{"formula": "cryolite-type CrF6Na3", "xc": "r²SCAN", "calculated electronic band gap [eV]": 3.71}
{"formula": "B6GaO18ScSr6", "sg": "No. 148", "xc": "HSE06", "calculated electronic band gap [eV]": 6.73}
{"formula": "KO6SbW", "sg": "No. 46", "xc": "G0W0 with spin-orbit coupling", "calculated electronic band gap [eV]": 5.04}
{"formula": "Sc2MoO6", "sg": "P42/mnm", "xc": "HSE06", "calculated electronic band gap [eV]": 3.08}
{"formula": "wolframite-type MnO4W", "xc": "HSE06", "calculated electronic band gap [eV]": 3.17}
{"formula": "wurtzite-stannite Cu2ZnGeS4", "sg": "Pmn21", "experimental value": "band gap 2.04 eV (orthorhombic)", "xc": "HSE06", "calculated electronic band gap [eV]": 1.76}
{"formula": "CsLiO2Zn", "sg": "No. 119", "xc": "DD-r2SCANH with spin-orbit coupling", "calculated electronic band gap [eV]": 5.60}
{"formula": "xenotime-type AsO4Sc", "xc": "HSE06", "calculated electronic band gap [eV]": 5.99}
{"formula": "Ga2La2Se", "sg": "No. 166", "xc": "HSE06", "calculated electronic band gap [eV]": 0.00}
{"formula": "NaS2Sb", "sg": "No. 12", "experimental value": "NaS2Sb (monoclinic, C2/c): band gap 1.73 eV (powder, 300 K, UV-Vis diffuse reflectance)", "xc": "HSE06+D3", "calculated electronic band gap [eV]": 0.64}
{"formula": "Ag2BaS4Sn", "sg": "No. 23", "experimental value": "band gap 1.77 eV (powder, UV-Vis-NIR diffuse reflectance)", "xc": "HSE06", "calculated electronic band gap [eV]": 1.39}
{"formula": "BeCaO4Zn2", "sg": "No. 121", "xc": "DD-r2SCANH with spin-orbit coupling", "calculated electronic band gap [eV]": 5.09}
{"formula": "Ba2PrAlSe5", "sg": "Cmc21", "xc": "r2SCAN+rVV10", "remark": "4f levels left out", "calculated electronic band gap [eV]": 1.88}
{"formula": "Cu3SSe3Ta", "sg": "No. 160", "xc": "HSE06", "calculated electronic band gap [eV]": 2.48}
{"formula": "ordered In0.5Ga0.5O", "sg": "No. 61", "xc": "HSE06", "calculated electronic band gap [eV]": 1.14}
{"formula": "Ga2O4Pb", "sg": "No. 40", "xc": "r²SCAN", "calculated electronic band gap [eV]": 4.00}
{"formula": "cubic SrSnO3", "sg": "Pm-3m", "experimental value": "SrSnO3 (Pnma): band gap 4.16 eV", "xc": "DD-RSH-CAM with spin-orbit coupling", "calculated electronic band gap [eV]": 4.57}
{"formula": "RaAl2O4", "sg": "P6322", "xc": "HSE06", "calculated electronic band gap [eV]": 5.34}
{"formula": "8H-ZnS", "sg": "P63mc", "experimental value": "band gap 3.83 eV (8H)", "xc": "HSE06", "calculated electronic band gap [eV]": 3.30}
{"formula": "ordered InTe0.5S2.5", "sg": "No. 1", "xc": "HSE06", "calculated electronic band gap [eV]": 2.59}
{"formula": "Li5N4Re", "sg": "No. 59", "xc": "HSE06", "calculated electronic band gap [eV]": 4.09}
{"formula": "O2SeY2", "sg": "No. 164", "xc": "r²SCAN", "calculated electronic band gap [eV]": 2.56}
{"formula": "Si7Sr5", "sg": "No. 11", "xc": "r2SCAN+rVV10", "calculated electronic band gap [eV]": 0.00}
{"formula": "CdLiO4P", "sg": "No. 33", "xc": "TASK", "calculated electronic band gap [eV]": 5.49}